Simulation summary

[HSE] SrCa3Zn (space group Cm), (010) slab, 6.2 Å film: work function = 2.81 eV
[r2SCAN+SOC] Heusler ScPd2In (space group Fm-3m): density of states within about 0.2 eV of the Fermi level = 0.471 states/eV per atom, mean Fermi velocity = 6.723 10⁵ m/s
[HSE] Hf3Zr3CoSb2 (space group P-62m), substitutional scandium on the hafnium site, 16.7% Sc: density of states within about 0.4 eV of the Fermi level = 0.581 states/eV per atom
[r²SCAN] Ga2Te5 (space group I4/m), substitutional vanadium on the tellurium site (3-fold site), 1 in 20 (remark: doubtful: the cell isn't fully relaxed): calculated widest gap near the Fermi level = 0.281 eV, calculated gap between filled and empty levels = 0.281 eV; vs lab value: Ga2Te5 (I4/m): smallest direct gap = 1.36 eV (film, optical absorption corrected for scattering)